Computed values

## SnGeO4 in Pnc2, neutral O vacancy (next to 2 Ge and 1 Sn), 24-atom cell
HSE06@PBE results
computed largest spacing between adjacent energy levels near the Fermi level: 2.171 eV
computed energy gap between occupied and unoccupied states: 2.171 eV

## Hf3Zr2N5 in C2/m, neutral N vacancy (next to 5 Hf and 1 Zr), 30-atom cell, from the pure elements
PET-OMAD-S (machine-learned potential) results
formation enthalpy: 3.45 eV

## GaAl2As3 in #119, (100)-oriented surface, d_slab = 8.0 Å
HSE06 results
ionization potential: 5.69 eV

## GeSi5N8 in #82, neutral O at an interstitial site (O_{i}), simulation box of 28 atoms
GFN1-xTB (tight binding) results
computed largest spacing between adjacent energy levels near the Fermi level: 3.423 eV
computed energy gap between occupied and unoccupied states: 3.423 eV

## TiSnS2Se2 in #156, Bi dopant on a Sn site (BiSn), 1-in-4 replacement
r2SCAN results
remark: doubtful: it includes the strain energy of another functional's geometry
substitution energy E_sub: 1.53 eV

## Co3NiPtCu3Al8 in Pmm2
SCAN results
remark: doubtful: it includes the strain energy of another functional's geometry
ΔH_mix relative to Co3Pt2Cu3Al8 (Pmm2) and Co3Ni2Cu3Al8 (Pmm2): -2.805 meV per atom

## AgAl in #187, (11-20)-oriented surface, d_slab = 5.8 Å
PBEsol results
WF: 4.10 eV

## InAu2Bi in P-6m2
r2SCAN results
a-axis lattice constant: 4.453 angstrom
lattice parameter c: 5.620 angstrom

## Zn6SeS2Te3 in #157
vdW-DF-cx results
remark: doubtful: it includes the strain energy of another functional's geometry
ΔH_mix relative to Zn2SeTe (P3m1) and Zn2STe (P3m1): -1.504 meV per atom

## GeSb2Se4 in #160, two-dimensional crystal, 1 monolayer
revTPSS results
remark: doubtful
electron affinity χ: 5.58 eV

## wurtzite gallium(III) arsenide
PET-MAD-S 1.6 (machine-learned potential) results
cell volume per atom: 22.8 Å³/atom
expt.: GaAs (F-43m): volume = 22.59 Å³/atom (diffraction)

## ScCdSn in P-62m
SevenNet-0 (machine-learned potential) results
cell volume per atom: 23.5 Å³/atom

## BaSrZrTiO6 in #47
PBE results
remark: doubtful: it includes the strain energy of another functional's geometry
ΔH_mix relative to Ba2ZrTiO6 (P4/mmm) and Sr2ZrTiO6 (P4/mmm): 2.230 meV per atom

## TiCo2Al in P4/mmm
vdW-DF-cx results
computed band-gap energy: 0.00 eV

## cesium tetrabromoaluminate in #62, neutral vacancy on the Br sublattice (VBr) (site 2 of 3), simulation box of 24 atoms
PBE+D4 results
M_tot per cell: 1.005 μ_B
maximum local spin moment: 0.193 μ_B

## epsilon-Ag3Sn in Pmmn, (001) surface, 15.8 Å film
PBE results
WF: 4.22 eV

## thortveitite (Sc2Si2O7) in C2/m, (110) surface, 5.1 Å film
PBEsol results
ionization potential: 7.01 eV

## Al6P5As in #156
PBEsol results
computed largest spacing between adjacent energy levels near the Fermi level: 1.151 eV
computed energy gap between occupied and unoccupied states: 1.151 eV

## Hf3SnSe3S5 in #8
LDA results
remark: doubtful: it includes the strain energy of another functional's geometry
formation energy: -1.22 eV/atom

## w-BN in P63mc, (11-20) surface, 3.8 Å film
PBEsol results
remark: doubtful: it includes the strain energy of another functional's geometry
surface energy γ: 2.81 J/m^2

## PZT 50/50 in #38, (010)-oriented surface, d_slab = 12.0 Å
LDA results
remark: doubtful: it includes the strain energy of another functional's geometry
surface energy γ: 1.05 J/m^2

## vanadium(III) oxide chloride in #59, Se dopant on a Cl site (Se_{Cl}), 25% Se-doped, under +1.5% (001) epitaxial strain
PBE0 results
M_tot per cell: 7 μ_B
maximum local spin moment: 1.928 μ_B

## InAu2BiSb2 in #160, (11-20)-oriented surface, d_slab = 7.0 Å
PET-OMat-S (machine-learned potential) results
surface energy γ: 0.34 J/m^2

## zincblende gallium(III) phosphide
PET-OMat-S (machine-learned potential) results
cell volume per atom: 20.9 Å³/atom
expt.: volume = 20.24 Å³/atom (diffraction)

## NiCuAl in P3m1, (11-20) surface, 5.3 Å film
PBEsol results
surface energy γ: 1.67 J/m^2

## stishovite (silicon dioxide), (001)-oriented surface, d_slab = 8.0 Å
PBEsol results
electron affinity χ: 4.21 eV
expt.: SiO2 (amorphous): electron affinity = 0.9 eV (298 K)

## VMo3Te2S6 in #6
vdW-DF-cx results
remark: doubtful: it includes the strain energy of another functional's geometry
ΔH_mix relative to VMo3Te8 (Pm) and VMo3S8 (Pm): -35.84 meV per atom

## W3GeSi5 in Fmm2, (010) surface, 6.9 Å film
r2SCAN results
remark: doubtful: it includes the strain energy of another functional's geometry
surface energy γ: 2.45 J/m^2

## Sr2OS in R-3m, (11-20) surface, 4.0 Å film
PBEsol results
electron affinity χ: 1.94 eV

## ScInN2 in #166, (11-20)-oriented surface, d_slab = 9.9 Å
PBE results
computed band-gap energy: 0.41 eV

## Ta6CN5 in #38, (010)-oriented surface, d_slab = 4.6 Å
RPBE results
remark: doubtful: it includes the strain energy of another functional's geometry
surface energy γ: 3.16 J/m^2

## MoGeSi in Pmn21, Al substituting for Ge (10-fold site), 25% Al
WC results
density of states within about 0.4 eV of the Fermi energy: 0.259 states/eV per atom